Calculated properties

- ordered W0.5Mo0.5Si2(010) surface (No. 65), 3.9 Å film: DFT-PBE mean density of states in a window of roughly ±0.2 eV centred on E_F 1.127 states/eV per atom
- sodium hydride (NaH) (No. 225), (001) surface, 12.0 Å film: HSE06@PBE ionization energy 4.91 eV
- wurtzite gallium(III) phosphide(10-10) surface (No. 186), 13.3 Å film: rSCAN E_surf 0.78 J m⁻² [experiment: GaP (zinc-blende, F-43m): surface energy 1.9 J/m² ((110) face)]
- InSbTe3 (No. 160), 2D slab, 3 layers: PBE+D3(BJ) cleavage energy E_cl 0.49 J m⁻²
- rock-salt HfN (Fm-3m): DFT-PBE mean density of states in a window of roughly ±0.4 eV centred on E_F 0.297 states/eV per atom
- Mn2Fe2Co (C2/m), (110) surface, 11.1 Å film: optB86b-vdW electron work function 4.57 eV
- Sr4Fe2NiPtO12 (No. 139): DFT-PBE mean atomic volume 11.9 Å^3/atom
- marcasite-type osmium diphosphide(010) surface (No. 58), 5.9 Å film: DFT-HSE06 ionization energy 5.60 eV
- tungsten semicarbide (W2C) (No. 162), P(C) (site 2 of 2), 1 in 9: DFT-PBE energy of substitution 2.18 eV
- ordered In0.5Ga0.5N (No. 156), V(Ga) (q = 0) (site 1 of 3), 36-atom cell: DFT-PBEsol (remark: doubtful: the moment doesn't fit the electron count, so bands are partly filled on this k-mesh) M_tot per cell 2.846 Bohr magnetons, maximum local spin moment 0.496 Bohr magnetons
- Al2BAs3(11-20) surface (No. 156), 3.8 Å film: HSE06@PBE calculated electronic band gap 2.26 eV
- fcc copper(110) surface, 5.0 Å film: DFT-PBEsol E_surf 1.90 J m⁻² [experiment: Cu (Fm-3m): mean surface energy 1.67 J/m²]
- GeSc2Se2Te2 (Imm2), (100) surface, 8.6 Å film: HSE03 calculated electronic band gap 0.94 eV
- hafnium diselenide (HfSe2) (No. 164), P(Se), under -0.75% of biaxial strain in the (0001) plane, 1 in 18: rev-vdW-DF2 calculated electronic gap between occupied and empty levels 0.000 eV
- MoSiAs (P4/nmm): DFT-r2SCAN unit cell dimension a 3.455 angstrom, c-axis length 7.738 angstrom
- beta-cobalt: MEAM (force field) mean atomic volume 11.1 Å^3/atom [experiment: volume 11.13 Å³/atom (diffraction)]
- β-lutetium pyrosilicate(110) surface, 15.9 Å film: DFT-HSE06 calculated E_g^dir 5.797 eV [experiment: bulk Lu2Si2O7 (C2/m): optical gap 7.15 eV (10 K, exciton peak in synchrotron VUV luminescence excitation)]
- mercurous sulphate (Hg2SO4) (No. 13), V(Hg) (q = 0), 28-atom cell, from the pure elements: r²SCAN+D4 (remark: doubtful: it includes the strain energy of another functional's geometry) formation energy 2.37 eV
- CsCl-type LiHg (Pm-3m), neutral Hg vacancy, 32-atom cell, Li-rich: PET-OMAD-S (machine-learned potential) formation energy 0.14 eV
- ordered In0.25Al0.75(0001) surface (No. 194), 7.7 Å film: AM05 electron work function 3.86 eV
- W3MoTe7Se (Pm): optB86b-vdW (remark: doubtful: it includes the strain energy of another functional's geometry) formation energy -0.14 eV atom⁻¹
- TaPbSe2 (P-6m2): PET-OMAD-S (machine-learned potential) formation energy -0.69 eV atom⁻¹
- Ca3CdO4(110) surface (No. 123), 11.9 Å film: DFT-PBE EA 1.75 eV
- 1T-titanium diselenide (No. 164), 2D slab, 4 layers: PBE+D3(BJ) electron work function 5.34 eV